CoCO3 in R-3c
functional: PBEsol
magnetic moment: 0.0 μB/atom

ordered Sn0.125Si0.875C in Cm, No. 8, under an applied pressure of 3 GPa
functional: r2SCAN
volume: 11 Å³/atom

MnNi2Si in Fm-3m
functional: PBE
magnetic moment: 0.9 μB/atom

Cd2IP in R3m, No. 160, -1.5% (0001) biaxial strain
functional: PBE+D3(BJ)
volume: 30 Å³/atom

C2N3Zr5 in R-3m, No. 166, -1.2% (0001) biaxial strain
functional: PBEsol
strain normal to the (0001) plane: 0.793 %

Ga7InS4Se4 in Cm, No. 8, under uniaxial strain of +2% in the [010] direction
functional: HSE06@PBE
calculated smallest direct gap: 1.639 eV

GePd2Pt2Si3 in Pm, No. 6, under an applied pressure of 5 GPa
functional: PET-OMat-S (machine-learned potential)
volume: 15 Å³/atom

Mg2Ni3P in R-3m, +0.5% uniaxial strain along [0001]
functional: PBE
lattice constant a: 4.982 Å
lattice constant c: 10.91 Å
density: 5.433 g/cm³
mean distance to the nearest neighbour: 2.439 Å
shortest distance from P to its first shell of neighbours: 2.318 Å
longest distance from P to its first shell of neighbours: 2.318 Å
experimental value: unstrained Mg2Ni3P (R-3m): a = 4.971, c = 10.961 Å (X-ray diffraction)